Simulation summary

In the lab, unstrained Ba2H3NO6 (P-62m) shows a volume of 13.09 Å³/atom (150 K, diffraction). We ran SevenNet-0 (machine-learned potential) on Ba2H3NO6 in P-62m (+3.6% biaxial strain in the (0001) plane) and found that its mean atomic volume is 14.6 A^3/atom. When Al$_2$SeS in P3m1 is calculated with LDA, the mean atomic volume is 22.4 A^3/atom. When In2AsSb in P3m1 (-3% uniaxial strain along [0001]) is calculated with PBE, the mean atomic volume is 32.2 A^3/atom. When BaZnSe$_2$ in R$\bar{3}$m (pressurized to 6 GPa) is calculated with PBE, the mean atomic volume is 24.7 A^3/atom. When W3Mo5N8 in P-3m1 (at 3 GPa) is calculated with PBEsol, the mean atomic volume is 9.8 A^3/atom. Measurements on Ca3SnO (Pm-3m) find a volume of 22.59 Å³/atom (diffraction). We ran MACE-MPA-0 (machine-learned potential) on antiperovskite Ca3SnO in Pm-3m and found that its mean atomic volume is 23.1 A^3/atom. Experiment gives unstrained VF2 (P42/mnm) a volume of 12.44 Å³/atom (diffraction). When vanadium(II) fluoride in P4$_2$/mnm ((001) biaxial strain, ε = -0.5%) is calculated with MACE-MPA-0 (machine-learned potential), the mean atomic volume is 12.9 A^3/atom. We ran PET-OMat-S (machine-learned potential) on Li$_4$WO$_4$ in I4/m (-1% uniaxial strain parallel to [100]) and found that its mean atomic volume is 10.7 A^3/atom. When VWGe$_2$Si$_2$ in P4/mmm ((001) biaxial strain, ε = +2%) is calculated with optB88-vdW, the mean atomic volume is 15.0 A^3/atom. When Ge$_5$C$_3$ in Cm ((001) biaxial strain, ε = -1.5%) is calculated with PBEsol, the mean atomic volume is 14.2 A^3/atom. When In$_2$MgPb in P6$_3$/mmc is calculated with TPSS, the mean atomic volume is 28.8 A^3/atom. When PtCdSi in F-43m is calculated with PBEsol, the mean atomic volume is 18.5 A^3/atom. When B4SbP3 in P-43m is calculated with PBE, the mean atomic volume is 13.2 A^3/atom. Measurements on unstrained HfO2 (P21/c) find a volume of 11.53 Å³/atom (diffraction). When baddeleyite-type hafnia ((001) biaxial strain, ε = +3%) is calculated with PET-OMat-S (machine-learned potential), the mean atomic volume is 12.1 A^3/atom. When Pb$_3$In$_5$ in C222 is calculated with r2SCAN, the mean atomic volume is 28.4 A^3/atom. Measurements on SnO2 (P42/mnm) find a volume of 11.92 Å³/atom (diffraction). When rutile SnO2 in P42/mnm is calculated with PBEsol, the mean atomic volume is 12.2 A^3/atom. When lanthanum lutetium oxide in P3m1 is calculated with SevenNet-l3i5 (machine-learned potential), the mean atomic volume is 14.7 A^3/atom. We ran PET-MAD-S 1.6 (machine-learned potential) on Sn$_5$Ge$_3$Si$_2$ in Cm and found that its mean atomic volume is 28.3 A^3/atom. When ScCu2InO4 in C2/m (+2% uniaxial strain along [001]) is calculated with PBEsol, the mean atomic volume is 13.3 A^3/atom. When YSc$_2$N$_3$ in P$\bar{3}$m1 (+1.6% uniaxial strain parallel to [1$\bar{1}$00]) is calculated with PBE, the mean atomic volume is 12.7 A^3/atom. When Fe$_2$PtNi in Pmmm is calculated with MACE-MPA-0 (machine-learned potential), the mean atomic volume is 12.9 A^3/atom. When Ge$_5$Si in P3m1 ((11$\bar{2}$0) biaxial strain, ε = +1.5%) is calculated with MACE-MPA-0 (machine-learned potential), the mean atomic volume is 23.3 A^3/atom. As measured, unstrained GaPO4 (P3121) has a volume of 12.74 Å³/atom (293 K, diffraction). When alpha-GaPO4 in P3121 (-2% biaxial strain in the (0001) plane) is calculated with PBE, the mean atomic volume is 13.2 A^3/atom. We ran BLYP+D3 on NaMg$_4$LaBi$_4$ in P2/m and found that its mean atomic volume is 30.5 A^3/atom. Measurements on MoP (P-6m2) find a volume of 14.35 Å³/atom (diffraction). We ran r2SCAN on molybdenum phosphide in P$\bar{6}$m2 and found that its mean atomic volume is 14.5 A^3/atom. We ran PET-OMat-S (machine-learned potential) on Cu2InSb in P4/mmm and found that its mean atomic volume is 18.6 A^3/atom. We ran LDA on AuGaBr$_4$ in Cmmm and found that its mean atomic volume is 25.7 A^3/atom. Measurements on unstrained CdO (Fm-3m) find a volume of 12.94 Å³/atom (diffraction). When wurtzite cadmium(II) oxide ((0001) biaxial strain, ε = -1%) is calculated with PBEsol, the mean atomic volume is 16.2 A^3/atom. We ran PBEsol on ZrCu$_2$Hg in Fm$\bar{3}$m and found that its mean atomic volume is 15.8 A^3/atom. We ran PBE on SrRu$_2$As$_2$ in I4/mmm and found that its mean atomic volume is 20.1 A^3/atom. We ran SevenNet-0 (machine-learned potential) on SnGeSi2O8 in C2 (+0.8% uniaxial strain along [100]) and found that its mean atomic volume is 16.4 A^3/atom. When Cs$_2$Tl$_2$Br$_3$Cl$_3$ in Fmm2 is calculated with PBEsol, the mean atomic volume is 36.0 A^3/atom.